Calculated properties

* NaO (space group P-62m), -2.4% biaxial strain in the (11-20) plane, other dimensions held: RPBE+D3 theoretical energy band gap 2.1 eV
* Zr2GeO6 (space group P-3m1, #164): PW91+U theoretical energy band gap 2.2 eV
* Sr2PtTeO6 (space group I4/m, #87): HSE06@PBE theoretical energy band gap 0.4 eV
* barium calcium tungstate (space group I4/m, #87), ε_biax = +1.2% in the (110) plane: GGA-PBE theoretical energy band gap 2.8 eV [lab value: unstrained Ba2CaWO6 (I4/m): band gap 3.6 eV (powder, diffuse reflectance)]
* InAl3As4 (space group Cm), -2% uniaxial strain along [001]: HSE theoretical energy band gap 1.9 eV
* Cd5S2Se3 (space group C2/m), +4.5% shear strain between [100] and [010]: GGA-PBEsol theoretical energy band gap 0.0 eV
* titania (space group P3_221, #154), lattice fixed to that of SnO2: r2SCAN0 theoretical energy band gap 6.3 eV [lab value: unstrained TiO2 (phase not stated): band gap 3.05 eV (at T above 800 K)]
* Cd2Zn4S3Te3 (space group Cm, #8), ε_biax = +2% in the (001) plane: GGA-PBE theoretical energy band gap 0.5 eV
* B1 table salt, uniaxial strain ε = -1% along [001]: HSE06@PBE theoretical energy band gap 6.5 eV [lab value: unstrained NaCl (Fm-3m): band gap 8.6 eV (298 K)]
* Na2In2O3Se (space group Imm2, #44): GGA-PBE theoretical energy band gap 0.3 eV
* K2PtSeS (space group Pmmm, #47): GW (G₀W₀@PBE) theoretical energy band gap 2.4 eV
* Ti2CuAl3 (space group Cm), -0.75% biaxial strain in the (010) plane: GGA-PBE theoretical energy band gap 0.0 eV
* zinc-blende SnC (space group F-43m), -0.8% uniaxial strain along [110]: HSE06@PBE theoretical energy band gap 1.5 eV
* HfSi2O6 (space group C222, #21), +1.5% shear deformation between [001] and [100]: HSE06@PBE theoretical energy band gap 6.6 eV
* Ge3SiO8 (space group P2), -2.25% biaxial strain in the (100) plane, other dimensions held: HSE06@PBE theoretical energy band gap 5.2 eV
* La2PbHfO6 (space group R-3, #148), 6 GPa: GGA-PBE theoretical energy band gap 2.0 eV
* ZnB4Sn (space group Pmmm, #47), 8 GPa: GGA-PBEsol theoretical energy band gap 0.0 eV
* tin monoselenide, two-dimensional crystal: HSE theoretical energy band gap 1.2 eV
* defect chalcopyrite CdAl2Te4 (space group I-4, #82), uniaxial strain ε = +1% along [100]: PBE0@PBE theoretical energy band gap 2.9 eV
* Hg2BrI (space group I4mm, #107), ε_biax = +2% in the (110) plane: GGA-PBEsol theoretical energy band gap 1.5 eV
* rutile hafnia, uniaxial strain ε = +2% along [110]: GGA-PBEsol theoretical energy band gap 3.8 eV [lab value: unstrained HfO2 (phase not stated): band gap 5.8 eV (approximate value)]
* WMoO6 (space group P4/mmm, #123), 3 GPa: DFT-LDA theoretical energy band gap 0.0 eV
* W2MoSi6 (space group C222, #21): HSE theoretical energy band gap 0.4 eV
* Ge2Sb2S5, two-dimensional crystal: HSE theoretical energy band gap 1.0 eV